Computed values

Experiment gives undoped SbI3 (R-3) a band gap of 2.3 eV. We ran HSE06@PBE on I-site Te (Te_I) in trigonal SbI3 (substitution level 1/24) and found that its calculated max. energy gap near EF is 1.894 eV, its total spin moment per cell is 1 μB and its largest on-site spin moment is 0.296 μB.
We ran WC on rhombohedral ScInGaCrO6 (space group R3) and found that its total magnetic moment per atom is 0.30 μ_B/atom.
When the (001) surface of low-temperature orthorhombic NaCN (space group Pmmn) (14.6 Å film) is calculated with hybrid DFT (HSE06), the mean nearest-neighbour (NN) spacing is 1.591 Å, the slab thickness between the outermost nuclei is 13.18 Å and the smallest interatomic separation is 1.164 Å.
When Ga-site Sn (Sn_Ga) in rhombohedral Ca2Mg3Ga (space group R-3m) (substitution level 1/4) is calculated with OFR2 (remark: doubtful: it includes the strain energy of another functional's geometry), the substitution energy is -0.53 eV.
We ran DFT (r2SCAN) on tetragonal MgBeGe2P4 (space group I-4) and found that its mass per unit volume is 3.188 g/cm³, its mean nearest-neighbour (NN) spacing is 2.281 Å, its unit cell dimension a is 5.424 Å, its unit-cell edge length c is 10.71 Å and its mean Ge–neighbor distance (4 nearest neighbors) is 2.339 Å.
We ran DFT (r2SCAN) on Na-site Pb (Pb_Na) in tetragonal NaLiS (space group P4/nmm) (x_Pb = 12.5%) and found that its total spin moment per cell is 1 μB and its largest on-site spin moment is 0.313 μB.
We ran DFT-PBEsol on tetragonal Fr2PtH2 (space group I4/mmm) and found that its ΔEf is -0.24 eV atom⁻¹.
We ran optB88-vdW on YCo2Ga2 (space group I4/mmm) and found that its DOS within ~0.4 eV of EF is 0.688 states/eV per atom.
We ran hybrid DFT (HSE06) on a (110) slab of cubic Fr2ScInCl6 (space group Fm-3m) (t_film = 7.7 Å) and found that its calculated smallest valence-to-conduction band gap at the same k-point is 4.651 eV.
When a neutral H vacancy (V_H) in α-NaAlH4 (cell size N_atoms = 60) is calculated with TASK, the total spin moment per cell is 1 μB and the largest on-site spin moment is 0.198 μB.
When a (001) slab of cubic V2Al3 (space group P4132) (t_film = 11.6 Å) is calculated with hybrid DFT (HSE06), the WF is 4.23 eV.
When monoclinic Ru4NiAl4Ge (space group Cm) is calculated with DFT (r2SCAN), the mean Ge–neighbor distance (8 nearest neighbors) is 2.540 Å and the mean Al–neighbor distance (8 nearest neighbors) is 2.573 Å.
We ran SevenNet-l3i5 (machine-learned potential) on tetragonal RbKSc2As2O (space group I4mm) and found that its V/N is 24.2 Å3/atom.
When tetragonal CaSnSe2 (space group P4/mmm) is calculated with PET-MAD-S 1.6+D3(BJ) (machine-learned potential), the C44 is 19.81 GPa, the Hill-averaged Poisson ratio is 0.266, the longitudinal acoustic velocity (polycrystalline average) is 4.370 km s⁻¹, the transverse wave speed cT in a polycrystalline solid is 2.466 km s⁻¹ and the Debye temperature (elastic) is 274.5 K.
We ran AM05 on Y-site Lu (Lu_Y) in tetragonal Y2RuNi (space group P4/mmm) (substitution level 1/16) and found that its DOS within ~0.4 eV of EF is 0.492 states/eV per atom.
We ran PBEsol+D3(BJ) on monoclinic ordered In0.5Ga0.375Al0.125P (space group Cm) and found that its calculated max. energy gap near EF is 0.842 eV and its calculated ε(lowest unoccupied) − ε(highest occupied) is 0.842 eV.
When monoclinic BaPb2Te3 (space group C2/m) is calculated with hybrid DFT (HSE06), the calculated energy gap is 1.79 eV.
When As substituting for N (next to 3 Be and 1 P) in Be2PN3 (space group Cmc21) (1 in 18) is calculated with hybrid DFT (HSE06), the calculated max. energy gap near EF is 4.120 eV and the calculated ε(lowest unoccupied) − ε(highest occupied) is 4.120 eV.
We ran DFT (r2SCAN) on Sn-site Ga (Ga_Sn) (next to 4 S and 2 Se) in orthorhombic ordered Pb2SnS1.5Se1.5 (space group Pmm2) (substitution level 1/4) and found that its unit cell dimension a is 4.288 Å, its cell parameter along the b axis is 5.958 Å, its average distance from the impurity site to the 6 nearest atoms is 2.933 Å and its relative variation of the volume per atom is -1.006 %.
We ran r2SCAN+rVV10 on MgZn2CrN4 (space group Pmn21) and found that its calculated max. energy gap near EF is 1.393 eV and its calculated ε(lowest unoccupied) − ε(highest occupied) is 1.393 eV.
We ran DFT-PBEsol on a neutral Ta vacancy in TaRuCo2 (space group I4/mmm) (32-atom cell, from the pure elements) and found that its E_f is 4.47 eV.
When Be substituting for Sn in Ta3Sn (space group Pm-3n) (25% Be) is calculated with TASK (remark: doubtful: the average over energy may be far from the value at the Fermi level itself, and can even change the other way), the DOS within ~0.4 eV of EF is 0.881 states/eV per atom.
We ran DFT (r2SCAN) on orthorhombic ZrVNb6 (space group Amm2) and found that its DOS within ~0.4 eV of EF is 1.439 states/eV per atom.
When undoped CuGaO2 (R-3m) is measured, the band gap is 2.55 eV (powder, optical absorption). When Cu-site Ag (Ag_Cu) in delafossite CuGaO2 (x_Ag = 14.3%) is calculated with DD-RSH-CAM, the calculated max. energy gap near EF is 3.054 eV and the calculated ε(lowest unoccupied) − ε(highest occupied) is 3.054 eV.
We ran HSE03 on a (110)-oriented slab of Ba2ZnIn (roughly 14 Å in thickness, outermost Ba sites occupied by Ca) and found that its DOS within ~0.2 eV of EF is 0.701 states/eV per atom.
When a (11-20) slab of hexagonal TaCrB4 (space group P6/mmm) (t_film = 4.6 Å) is calculated with DFT-PBEsol, the WF is 5.22 eV.
When a (101) slab of tetragonal BaIn2Te4 (space group P4/nbm) (t_film = 8.1 Å) is calculated with hybrid DFT (HSE06), the conduction band minimum below the vacuum level is 3.78 eV.
When O-site S (S_O) (site 5 of 5) in triclinic H2CuSeO5 (space group P-1) (substitution level 1/20) is calculated with DFT-PBEsol, the total spin moment per cell is 4 μB and the largest on-site spin moment is 0.649 μB.
When Cd substituting for Si (site 3 of 3) in 6H-SiC (space group P63mc) (1 in 24) is calculated with DFT (r2SCAN), the substitution energy is 5.92 eV.
We ran hybrid DFT (HSE06) on a neutral Cl vacancy (V_Cl) in tetragonal Cs2NbClI5 (space group I4mm) (cell size N_atoms = 36) and found that its DOS within ~0.4 eV of EF is 0.332 states/eV per atom.
We ran DFT-PBEsol on the (101) surface of MgY8S4 (space group I4/m) (11.0 Å film) and found that its DOS within ~0.2 eV of EF is 0.907 states/eV per atom.
We ran DFT-PBEsol on orthorhombic TiRuBi2O8 (space group Amm2) and found that its ΔEf is -1.62 eV atom⁻¹.